We ran MS-B86bl on tetragonal CuMgSTe (space group P4/mmm) and found that its volume is 20.0 Å³ per atom.

Experiment gives InN (P63mc) at ambient pressure a volume of 15.39 Å³/atom (diffraction). We ran MACE-MPA-0 (machine-learned potential) on B1 indium nitride (at 1 GPa) and found that its volume is 12.9 Å³ per atom.

When hexagonal Ge2Bi2Te5 (space group P-3m1) is calculated with r2SCAN, the calculated band gap is 0.77 eV.

We ran r2SCAN on Mo3Ru2 (space group R-3m) and found that its density of states within about 0.2 eV of the Fermi level is 0.778 states/eV per atom.

We ran PET-OMat-S (machine-learned potential) on orthorhombic ZnPdCoCa2 (space group Imm2) and found that its volume is 20.4 Å³ per atom.

When trigonal Al3Ga5Te3Se5 (space group P3m1) (+2.4% shear strain between [11-20] and [1-100]) is calculated with rev-vdW-DF2, the mean electron effective mass is 0.12 electron masses.

When MgY2O4 (space group Cmce) is calculated with HSE06, the volume is 12.2 Å³ per atom.

We ran PBEsol on Al6PSb5 (space group Pmmm) (at 3 GPa) and found that its volume is 19.8 Å³ per atom.

We ran LDA on wurtzite gallium arsenide (space group P63mc) (+5.4% shear strain between [0001] and [1-100]) and found that its median energy of the optical transitions is 3.635 eV, its energy relative to the unstrained cell is 7.304 meV/atom and its shear stress is 1.952 GPa.

When tetragonal Co4RuMnSc2C2 (space group I4/mmm) is calculated with r2SCAN, the formation energy is -0.24 eV per atom.

When tetragonal Al3Co4 (space group I4/mmm) is calculated with PET-OMat-S (machine-learned potential), the lowest optical phonon at the zone centre (negative if imaginary) is 124.8 cm⁻¹.

We ran PET-OMAD-S (machine-learned potential) on NiAs-type AlP (space group P63/mmc) (-2.25% biaxial strain in the (11-20) plane) and found that its volume is 15.5 Å³ per atom.

When Ru2Ir9Co (space group P4/mmm) (+1.2% biaxial strain in the (001) plane) is calculated with r2SCAN (remark: doubtful), the net magnetic moment is 0.19 μB per atom.

When orthorhombic ordered Mg0.25Cd0.75 (space group Pmmn) is calculated with r2SCAN (remark: doubtful), the refractive index at 589 nm is 1.561.

When tetragonal PbAg8 (space group I4/mmm) is calculated with MACE-MPA-0 (machine-learned potential), the lowest optical phonon at the zone centre (negative if imaginary) is 57.26 cm⁻¹.

We ran SevenNet-0 (machine-learned potential) on tetragonal NiPtMn2N (space group P4/mmm) (at 10 GPa) and found that its volume is 10.6 Å³ per atom.